In experiments on EuIrGe3 (I4mm), the bulk modulus is 101.4 GPa (powder, synchrotron XRD in neon). With HSEsol, we obtain for EuIrGe₃ (space group I4mm) a bulk modulus B of 107 GPa. Experiment gives FeSi (P213) a bulk modulus of 168 GPa (B20 cubic, 300 K, high-pressure powder XRD). Calculations on ε-iron monosilicide with vdW-DF2 yield a bulk modulus B of 168 GPa.